Calculated properties

Nd₂FeScO₆ in P4/mmm, tetragonal, using the La₂FeScO₆ cell parameters / HSE / magnetization M: 0.90 Bohr magnetons per atom
Ti₃NbFe₂B in Fd3̄m, cubic / GGA-PBE / magnetization M: 0.00 Bohr magnetons per atom
TaVS4 in P-6m2 / PBE+D3(BJ) / magnetization M: 0.16 Bohr magnetons per atom
CrFeCoNi in Pmm2, orthorhombic / r²SCAN (remark: doubtful) / magnetization M: 0.65 Bohr magnetons per atom [observed: Fe0.25Co0.25Ni0.25Cr0.25 (alloy, Fm-3m): saturation moment per atom = 0.24 μB (5 K, SQUID magnetometry)]
Mn₂AsCl in P4mm, tetragonal / RPBE / magnetization M: 0.00 Bohr magnetons per atom
Ti₄CoSb₂ in I4/mcm, tetragonal / GGA-PBE / magnetization M: 0.00 Bohr magnetons per atom
Ti2NbVO8 in Pmmm / r²SCAN / magnetization M: 0.14 Bohr magnetons per atom
rhombohedral iron trifluoride in R3̄c, rhombohedral / DFT-LDA (remark: not the ground state) / magnetization M: 1.25 Bohr magnetons per atom
V₂TaNbO₈ in C222, orthorhombic, biaxially strained by -1.5% in the (001) plane / GGA-PBE / magnetization M: 0.32 Bohr magnetons per atom
Cu₂MnSnTe₄ in I4̄2m, tetragonal / optB86b-vdW / magnetization M: 0.56 Bohr magnetons per atom
SrCoCO₂ in P4/mmm, tetragonal / r²SCAN / magnetization M: 0.13 Bohr magnetons per atom
VPtS₄ in P2/m, monoclinic, at 6 gigapascals / GGA-PBEsol / magnetization M: 0.18 Bohr magnetons per atom
BaFeCrF₇ in C2/c, monoclinic / r²SCAN / magnetization M: 0.00 Bohr magnetons per atom
LiCrS₂ in P3̄m1, trigonal, using the LiTiS₂ cell parameters / GGA-PBEsol / magnetization M: 0.75 Bohr magnetons per atom
VZr₂S₃Se₃ in P3m1, trigonal / PBE+D3(BJ) / magnetization M: 0.11 Bohr magnetons per atom
Fe₂PtNi₂ in R3̄m, rhombohedral, using the Fe₂CoNi₂ cell parameters / DFT-LDA / magnetization M: 1.27 Bohr magnetons per atom